Simulation summary

At the SevenNet-l3i5 (machine-learned potential) level, Gd<sub>2</sub>OSe [#166] shows a shear modulus (Hill average) of 44.76 GPa, a Young's modulus (Hill average) of 118.1 GPa, a Poisson's ratio (Hill average) of 0.319, a longitudinal speed of sound in a polycrystal of 4.396 km/s, a transverse speed of sound in a polycrystal of 2.265 km/s and an elastic Debye temperature of 280.6 K.

According to r2SCAN, Co [#225] has a density of states within about 0.2 eV of the Fermi level of 0.646 states/eV per atom, a mean Fermi velocity of 5.394 10⁵ m/s, a spin polarisation near the Fermi level of -60.75 % and a largest spin moment on one atom of 1.874 μB. As measured, Co (cubic close-packed (fcc), nanocrystalline, Fm-3m) has an ordered moment of 1.8 μB (film, 21.6 nm, for Co, 300 K, SQUID magnetometry).

At the r²SCAN+SOC level, C15 V<sub>2</sub>Zr [#227] shows a volume of 16.4 Å³ per atom. Experiment gives it a volume of 17.09 Å³/atom (diffraction).

At the mBJ level, ScGa<sub>3</sub>O<sub>6</sub> (scandium gallium oxide) [#8] shows a mean electron effective mass of 0.42 electron masses.

At the PBEsol level, a two-dimensional (2D) nanosheet of VSnS<sub>4</sub> (vanadium tin sulfide) (+2% uniaxial strain in its plane, at right angles to a shortest lattice vector) shows a density of states within about 0.2 eV of the Fermi level of 0.447 states/eV per atom, a spin polarisation near the Fermi level of 48.60 %, a largest spin moment on one atom of 0.695 μB, an energy relative to the unstrained cell of 3.111 meV/atom and a uniaxial stress, positive in tension of 1.389 N/m.

According to PBEsol, Co2Pt2GeSi3 [Pm] has a density of states within about 0.2 eV of the Fermi level of 0.240 states/eV per atom.

At the PET-OMat-S (machine-learned potential) level, YAlN<sub>2</sub> (yttrium aluminum nitride) [#156] shows an elastic constant C44 of 33.61 GPa, a Poisson's ratio (Hill average) of 0.348, a longitudinal speed of sound in a polycrystal of 6.759 km/s, a transverse speed of sound in a polycrystal of 3.265 km/s and an elastic Debye temperature of 449.4 K.

At the PBE level, GeSi<sub>3</sub> [#156] (at 2 GPa) shows a volume of 20.7 Å³ per atom.

At the PBEsol level, Al (+2% biaxial strain in the (001) plane, other dimensions held) shows a density of states within about 0.2 eV of the Fermi level of 0.396 states/eV per atom, a mean Fermi velocity of 14.99 10⁵ m/s and a mean in-plane stress, positive in tension of 3.578 GPa.

At the rSCAN level, Sn<sub>5</sub>MgO<sub>6</sub> (tin magnesium oxide) [#6] shows a mean electron effective mass of 0.45 electron masses.

According to PBE, BiPd [Cmc21] (+0.5% biaxial strain in the (001) plane) has a density of states within about 0.4 eV of the Fermi level of 0.472 states/eV per atom and a mean in-plane stress, positive in tension of 0.501 GPa.

At the GW (G₀W₀@PBE) level, SnGeO4 [P21/c] (+1.6% biaxial strain in the (001) plane) shows a computed smallest direct gap of 1.528 eV.

At the SCAN level, Ce<sub>2</sub>BiO<sub>2</sub> (cerium bismuth oxide) [#139] (+3% biaxial strain in the (100) plane) (remark: doubtful: the average over energy may be far from the value at the Fermi level itself, and can even change the other way) shows a density of states within about 0.2 eV of the Fermi level of 0.925 states/eV per atom.

At the rigid-ion Morse (force field) level, Mg<sub>3</sub>ZnO<sub>4</sub> (magnesium zinc oxide) [#221] (-1.5% uniaxial strain along [111]) shows an energy relative to the unstrained cell of 1.778 meV/atom and a uniaxial stress, positive in tension of -4.005 GPa.

According to PBE+D3(BJ), a two-dimensional (2D) nanosheet of Bi<sub>2</sub>Se<sub>3</sub> (bismuth selenide) has an electron affinity of 4.98 eV.

At the PBE+D3 level, a two-dimensional (2D) nanosheet of InGaTe<sub>2</sub> (indium gallium telluride) shows a computed band gap of 1.26 eV.

According to PET-OMat-S (machine-learned potential), TiNbO<sub>4</sub> (titanium niobium oxide) [#109] has a volume of 11.6 Å³ per atom.

At the PET-OMAD-S (machine-learned potential) level, GeO<sub>4</sub>Si [#186] shows a volume of 18.9 Å³ per atom.

At the PBE level, Pb<sub>2</sub>BiVO<sub>6</sub> (lead bismuth vanadium oxide) [#38] shows a hole mass (harmonic mean over directions) of 0.820 m_e.

At the r²SCAN+SOC level, Ba2CaTeO6 [Fm-3m] (at 3 GPa) shows a mean electron effective mass of 0.49 electron masses.

At the optB88-vdW level, beta-Nb2N [P-31m] shows a density of states within about 0.2 eV of the Fermi level of 0.391 states/eV per atom.

At the PBEsol level, Ba<sub>2</sub>MnNiO<sub>6</sub> (barium manganese nickel oxide) [#123] (+0.5% uniaxial strain along [110]) shows a density of states within about 0.2 eV of the Fermi level of 0.989 states/eV per atom, a spin polarisation near the Fermi level of 3.64 % and a largest spin moment on one atom of 2.345 μB.

At the MEAM (force field) level, intermetallic CoFe [#166] (+1.5% uniaxial strain along [0001], other dimensions held) shows an energy relative to the unstrained cell of 10.48 meV/atom and a uniaxial stress, positive in tension of 12.54 GPa.

At the PET-OMat-S (machine-learned potential) level, Ca2MnCuO6 [P4/mmm] (remark: without LO-TO splitting) shows a highest zone-center phonon frequency of 615 cm⁻¹.